K<sub>2</sub>Li<sub>2</sub>OI<sub>2</sub> [I4/mmm, No. 139] by HSE06@PBE → calculated minimum vertical band gap 4.323 eV
InGa2P3 [I-4m2], -2.4% uniaxial strain along [100] by PBEsol → calculated minimum vertical band gap 1.065 eV
LaCuOS [P4/nmm], +1.5% biaxial strain in the (110) plane, other dimensions held by PW91 → calculated minimum vertical band gap 1.768 eV; vs expt.: unstrained LaCuOS (tetragonal layered LaCuOS-type, P4/nmm): band gap = 3.14 eV (powder, optical absorption edge)
K<sub>3</sub>AgCr<sub>2</sub>O<sub>8</sub> [P-3m1, No. 164], fixed K<sub>3</sub>NaCr<sub>2</sub>O<sub>8</sub> cell by HSE06 → calculated minimum vertical band gap 3.499 eV
lanthanum disilicate [Cmc2<sub>1</sub>, No. 36] by PBEsol → calculated minimum vertical band gap 4.151 eV
ordered Ga<sub>0.25</sub>Al<sub>0.75</sub>N [P-43m, No. 215] by PBE → calculated minimum vertical band gap 3.449 eV; vs expt.: Ga0.25Al0.75N (alloy, wurtzite, P63mc): band gap = 5.25 eV (film, 300 K, deep-UV photoluminescence)
Na3OI [Pm-3m], -1.2% biaxial strain in the (001) plane by r2SCAN → calculated minimum vertical band gap 2.609 eV
Rb6ScAlO6 [Cm], on the lattice of Rb6GaAlO6 by LDA → calculated minimum vertical band gap 2.445 eV
CaCO3 [Ama2], at 10 GPa by GW (G0W0@PBE) → calculated minimum vertical band gap 8.194 eV
Ga8P7Sb [Cm], +4.5% uniaxial strain along [010] by HSE06@PBE → calculated minimum vertical band gap 0.869 eV
Mg3ZnS3Se [Pmm2] by GLLB-SC → calculated minimum vertical band gap 4.819 eV
ordered InSb<sub>0.5</sub>As<sub>0.5</sub> [P-4m2, No. 115] by PBE0 → calculated minimum vertical band gap 0.815 eV; vs expt.: InSb0.5As0.5 (alloy, zinc blende, F-43m): band gap = 0.11 eV (film, 5 K, magneto-infrared transmission)
Sn<sub>3</sub>V<sub>2</sub>O<sub>8</sub>, 2D sheet, biaxial strain ε<sub>∥</sub> = +1.2% by HSEsol → calculated minimum vertical band gap 3.147 eV
ordered Ge<sub>0.5</sub>Si<sub>2.5</sub>N<sub>4</sub> [Pm, No. 6], -1.2% [001] uniaxial strain by HSE06@PBE → calculated minimum vertical band gap 5.810 eV
GaLuO<sub>3</sub> [C2/m, No. 12] by PBEsol → calculated minimum vertical band gap 2.648 eV
K<sub>2</sub>MgSnO<sub>4</sub> [F-43m, No. 216] by PBE → calculated minimum vertical band gap 1.778 eV
cubic cesium lead bromide, [110]–[001] shear strain: +3.6% by HSE06@PBE → calculated minimum vertical band gap 1.889 eV
Mg4GeSiO8 [C2/m] by PBE → calculated minimum vertical band gap 3.336 eV
potassium chloride, -2.4% (001) biaxial strain by PBE → calculated minimum vertical band gap 5.168 eV; vs expt.: unstrained KCl (NaCl structure, Fm-3m): band gap = 8.5 eV (approximate value)
ZrSSe [C2/m, No. 12], fixed SnSSe cell by r2SCAN+D3(BJ) → calculated minimum vertical band gap 0.866 eV
HfWO<sub>5</sub> [Pmm2, No. 25], +1% (001) biaxial strain by HSE06@PBE → calculated minimum vertical band gap 1.550 eV
Li2BiAsO6 [R3] by HSE06@PBE → calculated minimum vertical band gap 3.255 eV
ordered Ge<sub>0.25</sub>Si<sub>0.75</sub>O<sub>2</sub> [C2, No. 5], -1.2% [010] uniaxial strain by PBE+D3(BJ) → calculated minimum vertical band gap 4.863 eV
Sn3PbS2Se2, sheet, -0.75% biaxial strain in its plane by PBE0@PBE → calculated minimum vertical band gap 2.289 eV
KLaSn2O6 [P4/mmm] by GW (G0W0@PBE) → calculated minimum vertical band gap 2.919 eV
SnGeO4 [Cmmm] by HSE06@PBE → calculated minimum vertical band gap 2.345 eV
GeC [R-3m], at 1.5 GPa by PBE+D3 → calculated minimum vertical band gap 1.058 eV
SnHfSiO<sub>6</sub> [P2, No. 3], -1% (001) biaxial strain by HSE06@PBE → calculated minimum vertical band gap 5.162 eV
hafnium oxide [P4<sub>2</sub>/nmc, No. 137], [001] axis strained by +3%, remaining dimensions unchanged by PBEsol → calculated minimum vertical band gap 4.673 eV; vs expt.: unstrained HfO2 (monoclinic, P21/c): smallest direct gap = 5.61 eV (powder, 300 K, diffuse reflectance)
trigonal BiH₆KMg [P3m1, No. 156] by vdW-DF-C09 → calculated minimum vertical band gap 2.838 eV
wurtzite copper(I) chloride [P6<sub>3</sub>mc, No. 186], +1% (0001) biaxial strain by GW (G0W0@LDA) → calculated minimum vertical band gap 1.546 eV; vs expt.: unstrained CuCl (zincblende, F-43m): band gap = 3.4 eV
ordered Mg<sub>0.5</sub>Zn<sub>0.5</sub>WO<sub>4</sub> [P2, No. 3], +1.2% [001] uniaxial strain by HSE06@PBE → calculated minimum vertical band gap 5.013 eV